How well do first-principles methods describe Pd(NH3)4Cl2·4NH3 (P21/c)?

Volume: calculated: r²SCAN+rVV10 9.18 Å³/atom | measured: 9.56 Å³/atom (123 K, diffraction)